First-principles data

GaY3Te2 [Immm] was studied in HSE06 hybrid DFT, where its total magnetic moment per atom equals 0.0 Bohr magnetons per atom. Within r2SCAN meta-GGA, Ga2SrN2 [R-3m] is found to have a density of 5.90 g/cm3, an energy relative to competing phases of 130 meV atom⁻¹ and a cohesion energy of 3.99 eV per atom. MgK2Te2 [Ibam] was studied in HSE06 with spin-orbit coupling, where its HSE06 direct–fundamental gap difference including SOC equals 0.00 eV and its spin–orbit lowering of the HSE06 gap Eg equals 0.10 eV. Within HSE06 hybrid DFT, Ge3WO6 [C2/c] is found to have a calculated band gap of 3.4 eV. Sn3RbAs3 [Pnma] was studied in strained cells' levels (r²SCAN, without spin-orbit coupling), where its electron DP constant equals 2.1 eV. Within r2SCAN meta-GGA, KCu3Te3 [R-3] is found to have a density of 5.30 g/cm3, an energy relative to competing phases of 28 meV atom⁻¹, a cohesion energy of 3.12 eV per atom and a total DOS at the Fermi energy of 0.49 per eV per atom. MgNiP4O12 [C2/c] was studied in r²SCAN+U, where its volume per atom equals 12 Å³/atom. The (0001) face of Ba4O3 [R-3m] was studied in r²SCAN+rVV10, where its surface energy equals 0.6 J m⁻². Within r²SCAN+rVV10, orthorhombic dysprosium aluminate is found to have a frequency of the lowest-lying optical mode of 102 1/cm, a highest phonon frequency at Γ with the non-analytical term correction of 766 1/cm, a summed width of the hyperbolic frequency windows of 154 1/cm and a lowest IR-active phonon frequency of 131 1/cm. Within r²SCAN+rVV10, HfGeTe4 [Cmc21] is found to have a κ_lat along the a axis at 300 K from the phonon Boltzmann equation in r2SCAN of 6.38 W m-1 K-1, a lattice thermal cond. κ_latt ∥ b (T = 300 K, r2SCAN, Boltzmann eq.) of 0.96 W m-1 K-1, a lattice thermal conductivity along [001] at 300 K obtained by solving the BTE with r2SCAN force constants of 2.49 W m-1 K-1, a Λ50 at 300 K (phonon BTE, r2SCAN) of 44.5 nm, a mean κ_lat at 300 K with no phonon–isotope scattering (r2SCAN phonon BTE) of 3.33 W m-1 K-1 and a four-phonon scattering rate of heat-carrying phonons normalized to their total rate at 300 K (Boltzmann equation, r2SCAN functional) of 4.0 %. Mo3Ba2O10 [C2/m] was studied in r²SCAN+rVV10, where its volume per atom equals 13 Å³/atom. Within r2SCAN meta-GGA, PdCrTiO6 [P42nm] is found to have a volume per atom of 10 Å³/atom. Within derived from AMSET without the carriers' screening of phonons (r²SCAN's bands fitted to HSE06's, with spin-orbit coupling), and from the phonons' Boltzmann equation (r²SCAN+rVV10), CdAg2SiTe4 [I-42m] is found to have a maximum figure of merit zT under electron doping at 300 K based on the computed lattice thermal conductivity of 0.163. TiCu3Se4 [P-43m] was studied in r2SCAN meta-GGA, where its density equals 5.16 g/cm3, its energy relative to competing phases equals -17 meV atom⁻¹, its cohesion energy equals 3.95 eV per atom and its total DOS at the Fermi energy equals 1.10 per eV per atom. Hf2Sr3O7 [Ccce] was studied in r²SCAN+rVV10, where its total magnetic moment per atom equals 0.0 Bohr magnetons per atom. TiCrLaCaO6 [Cm] was studied in r2SCAN meta-GGA, where its formation enthalpy equals -3.3 eV per atom. Hg2GeSiP4 [I-4] was studied in HSE06 hybrid DFT, where its formation enthalpy equals -0.1 eV per atom. Within r²SCAN+rVV10, the (10-17) surface of Y2SiTe [R-3m] is found to have a surface energy of 1.0 J m⁻². Within HSE06 hybrid DFT, beta-lithium orthotantalate [C2/c] is found to have a total magnetic moment per atom of 0.0 Bohr magnetons per atom. Na3Mg2SbS6 [C2/m] was studied in HSE06 hybrid DFT, where its volume per atom equals 20 Å³/atom. ZnCdSeS [R3m] was studied in r²SCAN's bands fitted to HSE06's (with spin-orbit coupling), where its HSE06+SOC band gap of the bands used equals 1.49 eV. tricalcium aluminate [R-3] was studied in HSE06 hybrid DFT, where its formation enthalpy equals -3.0 eV per atom. Experiment gives Ca3Al2O6 (Pa-3) a formation enthalpy of -861 kcal/mol (298 K). Within r2SCAN meta-GGA, Sn3Ca2O8 [P63mc] is found to have a density of 5.08 g/cm3, an energy relative to competing phases of 81 meV atom⁻¹ and a cohesion energy of 5.09 eV per atom. ZrNbP [Pnma] was studied in G0W0 from r²SCAN, where its inelastic lifetime τ of 2 eV electrons in the G0W0 approximation equals 9.8 fs, its G0W0 electron inelastic mean free path at 2 eV equals 3.2 nm, its G0W0 electron inelastic mean free path at 5 eV equals 0.5 nm, its quasihole lifetime at 2 eV from one-shot GW equals 9.4 fs and its inelastic mean free path (IMFP) of 2 eV holes from G₀W₀ equals 1.4 nm. SrSi4O9 [P321] was studied in HSE06 hybrid DFT, where its calculated smallest valence-to-conduction band separation at the same k-point equals 6.62 eV. tungsten tetrachloride [C2/m] was studied in rev-vdW-DF2, where its volume per atom equals 23 Å³/atom. Ag5Cl7 [P-1] was studied in r²SCAN with spin-orbit coupling, where its E_inv (r2SCAN, negative for inverted bands) equals 0.03 eV. Within r2SCAN meta-GGA, olivine Fe2SiSe4 is found to have a density of 5.08 g/cm3, an energy relative to competing phases of 75 meV atom⁻¹ and a cohesion energy of 3.83 eV per atom. Within r2SCAN meta-GGA, Zr6CoSb2 [P-62m] is found to have a density of 7.38 g/cm3, an energy relative to competing phases of -34 meV atom⁻¹, a cohesion energy of 5.49 eV per atom and a total DOS at the Fermi energy of 0.66 per eV per atom. VCo2Ni [R-3m] was studied in r2SCAN meta-GGA, where its formation enthalpy equals -0.1 eV per atom. Within r²SCAN+rVV10, VTaO5 [P212121] is found to have a K0 of 41 GPa. Within HSE06 hybrid DFT, Ga2SrTe4 [Cccm] is found to have a calculated band gap of 1.2 eV. In experiments on Ga2SrTe4 (I4/mcm), the band gap is 0.93 eV (powder, 295 K, diffuse reflectance).